Calculated properties

| compound | space group | system | theory | result | measured |
|---|---|---|---|---|---|
| NiPtSi2 | Pm, monoclinic | +1.6% equibiaxial strain in (001) | r2SCAN meta-GGA | unit-cell parameter a 5.444 angstrom; lattice parameter b 3.517 angstrom; lattice parameter c 11.48 angstrom; ρ_calc 9.364 g/cm3; mean nearest-neighbour distance 2.335 angstrom; min. Ni–1NN distance 2.261 angstrom | - |
| AuNbRh | I4mm, tetragonal | - | r2SCAN meta-GGA | unit-cell parameter a 3.374 angstrom; lattice parameter c 8.648 angstrom; ρ_calc 13.25 g/cm3; mean nearest-neighbour distance 2.716 angstrom | - |
| C6H6I2N2O | P-1 | - | HSE06+D3 | unit-cell parameter a 7.774 angstrom; lattice parameter b 7.850 angstrom; lattice parameter c 8.197 angstrom; ρ_calc 2.672 g/cm3; mean nearest-neighbour distance 1.299 angstrom | a = 7.693, b = 7.741, c = 8.184 Å (293 K, X-ray diffraction, on the paper's own axes) |
| As4BGa4P | Imm2, orthorhombic | -1% equibiaxial strain in (100) | HSE06 hybrid DFT | unit-cell parameter a 3.842 angstrom; lattice parameter b 3.798 angstrom; lattice parameter c 27.43 angstrom; ρ_calc 5.148 g/cm3; mean nearest-neighbour distance 2.329 angstrom; min. Ga–1NN distance 2.346 angstrom | - |
| trirutile-type F6Li2Ti | - | - | DFT (PBEsol) | unit-cell parameter a 4.635 angstrom; lattice parameter c 8.909 angstrom; ρ_calc 3.049 g/cm3; mean nearest-neighbour distance 1.905 angstrom; min. F–1NN distance 1.875 angstrom; distance from fluorine to the furthest atom in its first coordination sphere 2.075 angstrom | a = 4.63 Å (trirutile) |
| Co3Ni4Pd | Cm, monoclinic | - | DFT (PBEsol) | unit-cell parameter a 16.30 angstrom; lattice parameter b 2.504 angstrom; lattice parameter c 4.340 angstrom; ρ_calc 9.754 g/cm3; mean nearest-neighbour distance 2.443 angstrom; lattice parameter β (conventional cell) 95.16 ° | - |
| stannite-type Cu2HgSiTe4 | - | under 2 GPa | HSE06 hybrid DFT | unit-cell parameter a 6.081 angstrom; lattice parameter c 11.77 angstrom; ρ_calc 6.609 g/cm3; mean nearest-neighbour distance 2.564 angstrom; min. Te–1NN distance 2.517 angstrom; distance from tellurium to the furthest atom in its first coordination sphere 2.813 angstrom | Cu2HgSiTe4 (tetragonal, I-42m) at ambient pressure: a = 6.092, c = 11.831 Å, density 6.5416 g/cm³ (calculated from X-ray cell) |
| CuMo2O8Zn | P-1, triclinic | under 16 GPa | r2SCAN meta-GGA | unit-cell parameter a 4.659 angstrom; lattice parameter b 5.360 angstrom; lattice parameter c 6.020 angstrom; ρ_calc 6.216 g/cm3; mean nearest-neighbour distance 1.810 angstrom; min. O–1NN distance 1.750 angstrom | - |
| Mg5Y | P4/mmm | - | r2SCAN meta-GGA | unit-cell parameter a 3.520 angstrom; lattice parameter c 11.62 angstrom; ρ_calc 2.428 g/cm3; mean nearest-neighbour distance 3.105 angstrom | - |
| Ag6Co3Cu6Ru | Pm, monoclinic | uniaxially strained by +1% along [100] | DFT (PBEsol) | unit-cell parameter a 4.684 angstrom; lattice parameter b 2.646 angstrom; lattice parameter c 17.47 angstrom; ρ_calc 10.06 g/cm3; mean nearest-neighbour distance 2.593 angstrom; min. Ag–1NN distance 2.646 angstrom | - |
| Ag3Ga2InSe6 | C2/m, monoclinic | - | r2SCAN meta-GGA | unit-cell parameter a 6.650 angstrom; lattice parameter b 11.55 angstrom; lattice parameter c 6.962 angstrom; ρ_calc 6.905 g/cm3; mean nearest-neighbour distance 2.685 angstrom; lattice parameter β (conventional cell) 108.9 ° | - |
| Ni5Pd2Pt2 | C2/m, monoclinic | - | DFT (PBEsol) | unit-cell parameter a 10.95 angstrom; lattice parameter b 3.721 angstrom; lattice parameter c 5.809 angstrom; ρ_calc 13.27 g/cm3; mean nearest-neighbour distance 2.510 angstrom; lattice parameter β (conventional cell) 108.5 ° | - |
| CrPd3 | I4/mmm, tetragonal | under 7.5 GPa | r2SCAN meta-GGA | unit-cell parameter a 3.868 angstrom; lattice parameter c 15.25 angstrom; ρ_calc 10.81 g/cm3; mean nearest-neighbour distance 2.709 angstrom; min. Cr–1NN distance 2.709 angstrom; distance from chromium to the furthest atom in its first coordination sphere 2.735 angstrom | - |
| BaO6PbSn2 | Amm2, orthorhombic | -0.5% equibiaxial strain in (001) | r2SCAN meta-GGA | unit-cell parameter a 4.108 angstrom; lattice parameter b 8.214 angstrom; lattice parameter c 8.243 angstrom; ρ_calc 8.095 g/cm3; mean nearest-neighbour distance 2.172 angstrom; min. Ba–1NN distance 2.831 angstrom | - |
| AgIn3Sb3 | I4mm, tetragonal | under 6 GPa | DFT (PBEsol) | unit-cell parameter a 3.200 angstrom; lattice parameter c 30.81 angstrom; ρ_calc 8.606 g/cm3; mean nearest-neighbour distance 3.076 angstrom; min. Ag–1NN distance 2.905 angstrom; distance from silver to the furthest atom in its first coordination sphere 3.200 angstrom | - |
| In2O7Si2 | C2/m, monoclinic | uniaxially strained by +1% along [001] | DFT (PBEsol) | unit-cell parameter a 6.617 angstrom; lattice parameter b 8.622 angstrom; lattice parameter c 4.779 angstrom; ρ_calc 4.967 g/cm3; mean nearest-neighbour distance 1.725 angstrom; min. Si–1NN distance 1.621 angstrom | In2O7Si2 (C2/m): a = 6.626, b = 8.604, c = 4.707 Å (single crystal, 300 K, single-crystal X-ray diffraction, on the paper's own axes); unstrained In2O7Si2 (C2/m): density 5112 kg/m³, or 5.112 g/cm³ |